First-principles data

At the r2SCAN level, MoRu12 (Im-3) shows a unit cell dimension a of 7.175 angstrom, a ρ_calc of 11.77 g/cc, a mean nearest-neighbour (NN) spacing of 2.591 angstrom, a shortest bond length from Mo to its first coordination sphere of 2.657 angstrom and a distance from molybdenum to the furthest atom in its first coordination sphere of 2.657 angstrom.
At the r2SCAN level, BaCuZn2 (Cmcm, #63) (+3% biaxial strain in the (100) plane) shows a unit cell dimension a of 4.005 angstrom, a lattice parameter b of 12.11 angstrom, a lattice parameter c of 7.731 angstrom, a ρ_calc of 5.875 g/cc, a mean nearest-neighbour (NN) spacing of 2.703 angstrom and a shortest bond length from Ba to its first coordination sphere of 3.271 angstrom.
At the HSE06+D3 level, CI3F3Si (C2/m, #12) shows a unit cell dimension a of 12.54 angstrom, a lattice parameter b of 10.98 angstrom, a lattice parameter c of 7.390 angstrom, a ρ_calc of 3.166 g/cc, a mean nearest-neighbour (NN) spacing of 1.823 angstrom and a conventional unit-cell parameter β of 99.70 degrees.
According to HSE06, ramsdellite TiO2 (Pnma, #62) (-1.5% uniaxial strain along [010]) has a unit cell dimension a of 9.449 angstrom, a lattice parameter b of 2.910 angstrom, a lattice parameter c of 4.916 angstrom, a ρ_calc of 3.925 g/cc, a mean nearest-neighbour (NN) spacing of 1.883 angstrom and a shortest bond length from Ti to its first coordination sphere of 1.881 angstrom. When TiO2 (Pnma) is measured, a = 9.459, b = 2.958, c = 4.902 Å (diffraction, on the paper's own axes). When unstrained TiO2 (TiO2-R (ramsdellite), Pnma) is measured, the density is 3.87 g/cm³.